Q: What does BLYP give for ZrTi2N3 (space group I4/mmm)?
A: The density of states within about 0.4 eV of the Fermi level is 0.412 states/eV per atom.

Q: What does PBEsol+U give for Sc_{Hf} in tetragonal strontium hafnate (space group I4/mcm) (site fraction 1/8) (remark: doubtful: the moment doesn't fit the electron count, so bands are partly filled on this k-mesh)?
A: The net spin moment of the cell is 0.734 μB and the largest spin moment on one atom is 0.054 μB.

Task: estimate the r²SCAN result for Mn_{Cd} in NaCdO2 (space group R-3m) (with 25% manganese).
Answer: net spin moment of the cell 1 μB and largest spin moment on one atom 2.766 μB

Q: What does revPBE+D3(BJ) give for Ga_{Al}^0 (site 3 of 3) in GaAl5N6 (space group R3) (48-atom cell, μi = μi(pure element)) (remark: doubtful: it includes the strain energy of another functional's geometry)?
A: The formation energy is 1.84 eV.

Task: estimate the HSE06 result for an orthorhombic calcium chloride(001) slab (space group Pnnm) (4.1 Å thick film).
Answer: ionization energy 8.94 eV

In the lab, CoFe (phase not stated) shows a saturation moment per atom of 2.4 μB (293 K).
Q: What does revPBE give for CoFe (space group Cmme)?
A: The magnetic moment is 2.18 μB per atom.

Task: estimate the PET-MAD-S 1.6 (machine-learned potential) result for RuCuAl4 (space group R-3m).
Answer: elastic constant C44 39.07 GPa and Poisson's ratio (Hill average) 0.333

Task: estimate the PBEsol result for a GeSiN2O(010) slab (space group Cc) (11.3 Å thick film).
Answer: electron affinity 4.17 eV

Task: estimate the rVV10 result for a nanosheet of aluminum nitride (space group P-6m2) (4L).
Answer: mean distance to the nearest neighbour 1.814 Å, height between the outermost atoms 9.062 Å and mean spacing of the layers 3.015 Å

Task: estimate the PBEsol result for a BeCd4Se2Te3(010) slab (space group Cm) (8.7 Å thick film).
Answer: surface energy 0.29 J/m²

Task: estimate the PW91 result for IrCo (space group R-3m) (biaxially strained by -1.5% in the (0001) plane ({111} in cubic notation)) (remark: not the ground state).
Answer: density of states within about 0.4 eV of the Fermi level 1.349 states/eV per atom, spin polarisation near the Fermi level -15.84 % and largest spin moment on one atom 1.552 μB

Q: What does PBEsol give for v_{Sn}^0 (site 1 of 2) in tin nitride (space group P31c) (28-atom host supercell, N-rich regime)?
A: The formation energy is 9.07 eV.

Task: estimate the PBEsol result for Zn_{Al} (next to 8 Al, 1 Nb and 3 Ti) in TiNbAl6 (space group C2/m) (with 5.56% zinc).
Answer: density of states within about 0.4 eV of the Fermi level 0.358 states/eV per atom

Q: What does LDA give for a nanosheet of aluminum oxychloride (space group Pmmn) (2L)?
A: The cleavage energy is 0.15 J/m².

Q: What does r²SCAN give for ordered CdS0.625Se0.375 (space group P3m1)?
A: The lattice constant a is 4.224 Å and the lattice constant c is 27.59 Å.

Task: estimate the HSE06@PBE result for CsRbCaZnBr6 (space group F-43m).
Answer: calculated band gap 3.70 eV

Experiment gives bulk TeO2 (alpha-TeO2 (paratellurite), P41212) a smallest direct gap of 3.79 eV (powder, diffuse reflectance spectroscopy).
Q: What does HSE03 give for a γ-tellurium dioxide(010) slab (5.1 Å thick film)?
A: The calculated smallest direct gap is 4.092 eV.

Task: estimate the PET-MAD-S 1.6+D3(BJ) (machine-learned potential) result for a nanosheet of ordered Sb2S1.5Te1.5 (space group Cm) (2L).
Answer: cleavage energy 0.31 J/m²

Task: estimate the PW91 result for an AuCuSn8(010) slab (space group C222) (17.4 Å thick film) (remark: doubtful: it includes the strain energy of another functional's geometry).
Answer: surface energy 0.47 J/m²

Task: estimate the RPBE result for S_{N} (4-fold site) in BaSiN2 (space group P21/c) (site fraction 1/16).
Answer: net spin moment of the cell 1 μB and largest spin moment on one atom 0.165 μB

Q: What does HSE06 give for Sc2In3AlN6 (space group C2/m)?
A: The calculated band gap is 2.68 eV.

Task: estimate the PBEsol result for a TaWN2(11-20) slab (space group P-6m2) (4.4 Å thick film) (remark: doubtful: it includes the strain energy of another functional's geometry).
Answer: surface energy 2.83 J/m²

Measurements on Ge0.2Si0.8 (alloy, amorphous) find an optical gap of 1.62 eV (film, hydrogenated (a-Si1-xGex:H), glow discharge).
Task: estimate the vdW-DF-cx result for ordered Ge0.2Si0.8 (space group Cm).
Answer: calculated widest gap near the Fermi level 0.535 eV and calculated gap between filled and empty levels 0.535 eV

Task: estimate the r²SCAN result for Ru4IrCu3Al6 (space group Amm2).
Answer: formation energy -0.51 eV per atom

Task: estimate the PBE+D3(BJ) result for BiSbSTe2 (space group R3m).
Answer: elastic constant C13 27.37 GPa, elastic constant C33 48.47 GPa and elastic constant C44 33.69 GPa

Q: What does r²SCAN give for a zinc metastannate(100) slab (space group C2/m) (12.6 Å thick film) (remark: doubtful: it includes the strain energy of another functional's geometry)?
A: The surface energy is 0.82 J/m².

Q: What does BLYP give for Hg_{In} (site 3 of 3) in ordered In1.5Al0.5O3 (space group R3) (site fraction 1/12)?
A: The net spin moment of the cell is 0.999 μB and the largest spin moment on one atom is 0.116 μB.

Q: What does MACE-MPA-0+D3(BJ) (machine-learned potential) give for v_{As}^0 (3-fold site) in arsenic trisulfide (space group C2/m) (30-atom host supercell, As-rich regime)?
A: The formation energy is 0.92 eV.

Q: What does PET-OMat-S+D3(BJ) (machine-learned potential) give for v_{In}^0 (site 2 of 4) in In2GaAsSb2 (space group Pm) (24-atom cell, μi = μi(pure element))?
A: The formation energy is 2.14 eV.

Task: estimate the PBE result for an ordered Hf0.5Ti0.5GeSi(110) slab (space group F222) (8.6 Å thick film) (remark: doubtful: it includes the strain energy of another functional's geometry).
Answer: surface energy 1.86 J/m²

Q: What does LDA give for a gallium nitride(11-20) slab (space group R-3m) (9.4 Å thick film) (remark: doubtful: it includes the strain energy of another functional's geometry)?
A: The surface energy is 1.90 J/m².

Q: What does r²SCAN give for In substituting for Sn (site 3 of 4) in SnGeSi (space group Pmm2) (25% In)?
A: The density of states within about 0.4 eV of the Fermi level is 0.110 states/eV per atom.